Simulation summary

SrMgTiO4 (P4/nmm) / PET-MAD, harmonic, on a structure that the potential relaxed and DFT didn't / frequency of the softest zone-centre optic mode with a machine-learning interatomic potential (negative when imaginary) -142 cm-1 / highest Γ-point phonon frequency without LO-TO splitting (machine-learning potential) 694 cm-1 / MLIP-predicted frequency of the softest cell-doubling mode (negative for an unstable mode) -137 cm-1 / wavenumber of the largest imaginary mode from a machine-learned force field (written as negative, 0 if absent) -142 cm-1 / maximum phonon frequency (machine-learning potential) 783 cm-1
Na2BeGeO4 (I-4) / PBE / E_form -2.00 eV atom⁻¹
β-ZnC2O4 / DD-r2SCANH with spin-orbit coupling / theoretical bandgap energy 7.17 eV
KAg2Br3 (P-4m2) / r2SCAN+rVV10 / density 4.65 g/cc / energy relative to competing phases 55 meV/atom / energy of cohesion 2.85 eV atom⁻¹
SmMnB2 (Pnma), NSP calculation / r²SCAN / E_form -0.26 eV atom⁻¹
SrSc2O4 (Cmcm) / r²SCAN / E_form -3.62 eV atom⁻¹
V6NiSn (Pm-3) / r²SCAN / E_form -0.06 eV atom⁻¹
CrVO4-type VPO4 (Cmcm) / r2SCAN+rVV10 / cell volume per atom 10.6 Å3/atom [measured: volume = 10.65 Å³/atom (diffraction)]
MgMnF6 (Fm-3m) / PBE / net magnetization 0.00 μB per atom
KCuNi2S4 (I-4m2) / r²SCAN / density 3.80 g/cc / energy relative to competing phases 125 meV/atom / energy of cohesion 3.76 eV atom⁻¹ / DOS at EF 0.70 per eV per atom
BaPb3 (R-3m) / r²SCAN / net magnetization 0.00 μB per atom
PtGeI6 (R-3) / HSE06 / theoretical smallest direct band-gap energy Eg,dir 1.29 eV
Sr4Sn3VO12 (P21) / r2SCAN+U (remark: the magnetic order is undecided) / net magnetization 0.05 μB per atom
CaNiO3 (P63mc), NSP calculation / r²SCAN / theoretical smallest direct band-gap energy Eg,dir 1.91 eV
Ti2Se (R3m) / r2SCAN+D4 / E_form -0.77 eV atom⁻¹
CsSbCl6 (F-43m) / HSEsol / E_form -1.21 eV atom⁻¹
CoFe3O6 (Cm) / r2SCAN+U / energy relative to competing phases 83 meV/atom
LuPt2Si2 (C2/m) / r²SCAN / net magnetization 0.00 μB per atom
Bi2O3 (P-3m1) / HSE06 / HSE06 bulk modulus 129 GPa / G_HSE06 26 GPa / modulus of elasticity (HSE06) 73 GPa [measured: Bi2O3 (alpha, monoclinic, P21/c): bulk modulus = 85.4 GPa (powder, 300 K, high-pressure synchrotron XRD); Bi2O3 (β (tetragonal)): Young's modulus = 90 GPa (490 nm film on fused quartz, (021) oriented, nanoindentation)]
Ni(ClO4)2 (R-3) / r2SCAN+rVV10 (remark: the magnetic order is undecided) / largest local moment 1.69 Bohr magnetons / saturation magnetisation μ_0M_s 0.17 T / energy of the lowest non-ferromagnetic order relative to the ferromagnetic state 0.0 meV per magnetic atom
LiLaSiO4 (I-4) / r²SCAN / theoretical smallest direct band-gap energy Eg,dir 5.27 eV
FeMoO(PO4) (C2/c) / r2SCAN+U / largest local moment 3.47 Bohr magnetons / saturation magnetisation μ_0M_s 0.00 T / energy of the lowest non-ferromagnetic order relative to the ferromagnetic state -29 meV per magnetic atom
Ba2NdAlO5 (P21) / HSE06 / E_form -3.07 eV atom⁻¹
BaIrF6 (R-3m) / PBE / density 5.95 g/cc / energy relative to competing phases -116 meV/atom / energy of cohesion 4.47 eV atom⁻¹ / DOS at EF 0.86 per eV per atom